compound & symmetry & case & method & remark & result & experiment \\
\hline
intermetallic Nb5V(010) & C2/m & 6.8 Å film & HSE06 & - & calculated band-gap energy 0.00 eV & - \\
AlCaSiN3 & P21 & - & PBEsol & without LO-TO splitting & highest Γ-point phonon frequency 893 cm-1 & - \\
yttrium copper oxide (YCu2O4) & C2/c & Ni replacing Cu (Ni_{Cu}), 1 in 8 & r²SCAN+rVV10 & - & DOS within ~0.4 eV of EF 0.225 states/eV per atom; spin polarization near the Fermi level 40.07 %; net spin magnetisation per cell 2.999 μB; maximum spin magnetic moment on a single atom 0.557 μB & - \\
magnesium hafnium arsenide (MgHfAs2) & R3m & (11-20) face, 5.7 Å film & r²SCAN & doubtful: the gap is so narrow that the bands may be crossed or inverted & calculated lowest direct band-gap energy E_dir 0.207 eV & - \\
ilmenite SnZnO3 & - & Mo replacing Zn (Mo_{Zn}), 1 in 8 & r²SCAN0 & doubtful: the moment doesn't fit the electron count, so bands are partly filled on this k-mesh & calculated largest spacing between adjacent energy levels near the Fermi level 2.126 eV; calculated occupied-unoccupied gap 0.000 eV; net spin magnetisation per cell 3 μB; maximum spin magnetic moment on a single atom 2.019 μB & undoped SnZnO3 (R-3): band gap 3.7 eV (powder, optical absorption) \\
intermetallic CoPt7 & Fm-3m & - & r²SCAN & - & maximum spin magnetic moment on a single atom 2.369 μB & - \\
cesium potassium gold carbide (CsK2Au3C6) & C2/m & - & r²SCAN & - & ΔHf 0.08 eV/atom & - \\
AlGaPAs & P3m1 & Si replacing P (Si_{P}), 1 in 9 & PBEsol+D3 & doubtful & net spin magnetisation per cell 0.000 μB; maximum spin magnetic moment on a single atom 0.000 μB & - \\
rubidium tin zinc telluride (Rb2SnZn2Te4) & C2/m & (010) face, 4.4 Å film & r²SCAN & - & conduction band minimum below the vacuum level 2.78 eV & - \\
β-MoGe2 & I4/mmm & Y substituting for Mo, 1 in 9 & PBEsol & - & cell parameter a 3.333 angstrom; unit-cell parameter c 8.313 angstrom; mean distance between the dopant and its 10 nearest neighbours 2.815 angstrom; change in cell volume per atom 3.754 % & - \\
Sn8Ge2S9Se & P1 & - & HSE12 & doubtful: the k-points may have missed a band edge, or a crossing of bands & calculated largest spacing between adjacent energy levels near the Fermi level 0.267 eV; calculated occupied-unoccupied gap 0.267 eV & - \\
tantalum tungsten nitride (TaWN2) & Cmc21 & (110) face, 12.2 Å film & PBEsol & - & work function Φ 3.98 eV & - \\